Compound	Symmetry	Case	Functional	Result	measured
InGaAl6As8	Cm	-	HSE	theoretical lowest direct band-gap energy E_dir 1.925 eV	-
Pb4Sn2S3Te3	#156	-	TASK	theoretical lowest direct band-gap energy E_dir 0.916 eV	-
HgCN2	#14	-1.5% biaxial strain parallel to (001), zero out-of-plane strain	HSE	theoretical lowest direct band-gap energy E_dir 3.167 eV; median optical excitation energy 7.663 eV	-
LaZrNO2	#51	with the lattice vectors of LaTiNO2	LAK	theoretical lowest direct band-gap energy E_dir 1.900 eV	unstrained LaZrNO2 (Pnma): band gap 2.8 eV
Mg2SiO4	#164	under biaxial strain of -0.8% in the (0001) plane	HSE	theoretical lowest direct band-gap energy E_dir 6.753 eV; hole effective mass mh* harmonically averaged over directions 3.478 m_e; strain-induced change in total energy 1.179 meV/atom; average in-plane stress (σxx + σyy)/2 (tensile > 0) -2.023 GPa	unstrained Mg2SiO4 (forsterite, Pnma): band gap 8.8 eV (298 K, approximate value)
SnPb2Si13	P-42m	+2.4% biaxial strain in the (001) plane	HSE	theoretical lowest direct band-gap energy E_dir 0.447 eV	-
InAlSe3	Cmc21	+3% biaxial strain in the (010) plane, other dimensions held	r²SCAN+D3(BJ)	theoretical lowest direct band-gap energy E_dir 1.370 eV	-
Zn4SSeTe2	#115	-	r²SCAN	theoretical lowest direct band-gap energy E_dir 1.493 eV	-
Hg2Be3Se3Te2	#8	-1% uniaxial deformation along [010]	evGW0@r²SCAN	theoretical lowest direct band-gap energy E_dir 1.508 eV	-
KTlBr2	#166	-	r²SCAN	theoretical lowest direct band-gap energy E_dir 3.714 eV	-
YRhH6	#166	-	GGA-PBEsol	theoretical lowest direct band-gap energy E_dir 1.843 eV	-
C8H6I4	#2	at 6 GPa	SCAN	theoretical lowest direct band-gap energy E_dir 2.415 eV	-
C4H5BrClN3	P-1	-	HSE06+D3(BJ)	theoretical lowest direct band-gap energy E_dir 3.478 eV	-
Rh2O3(II)-type In2O3	-	-	LDA	theoretical lowest direct band-gap energy E_dir 0.913 eV	In2O3 (Ia-3): band gap 2.7 eV
Bi6S2Te7	C2/m	-4.5% biaxial strain in the (100) plane	evGW0@r²SCAN	theoretical lowest direct band-gap energy E_dir 1.018 eV	-
In8AsP3Sb4	#5	-	PBE0-1/3	theoretical lowest direct band-gap energy E_dir 1.699 eV	-
Pb2GeS4	#11	-	B3LYP	theoretical lowest direct band-gap energy E_dir 2.791 eV	Pb2GeS4 (α, monoclinic, P21/c): band gap 2.29 eV
NaLaZr2O6	#146	-2.25% uniaxial deformation along [1-100]	HSE	theoretical lowest direct band-gap energy E_dir 5.655 eV; strain-induced change in total energy 4.668 meV/atom; uniaxial stress σ (positive in tension) -4.733 GPa	-
KFeSe2	#15	-	HSE	theoretical lowest direct band-gap energy E_dir 2.221 eV; maximum spin magnetic moment on a single atom 3.623 Bohr magnetons	ordered moment 3 μB (for Fe, give or take 0.2)
Ba3SrMg2Si4O14	Cm	+3% uniaxial strain along [010], other dimensions held	GGA-PBEsol	theoretical lowest direct band-gap energy E_dir 4.435 eV	-
MgTa2S4	Imm2	-	r²SCAN	theoretical lowest direct band-gap energy E_dir 0.670 eV	-
Ba3Ga2O6	#139	-	WC	theoretical lowest direct band-gap energy E_dir 1.382 eV	-
MgCdHg2Se4	Pmm2	-	B3LYP	theoretical lowest direct band-gap energy E_dir 1.313 eV	-
SrLa2HfO6	R-3	-	HSE	theoretical lowest direct band-gap energy E_dir 5.863 eV; shear modulus (VRH average) 55.54 GPa; isotropic Young's modulus in the Voigt–Reuss–Hill (VRH) scheme 140.8 GPa; stiffness matrix element C11 219.2 GPa; stiffness matrix element C12 95.82 GPa; stiffness matrix element C13 39.26 GPa	-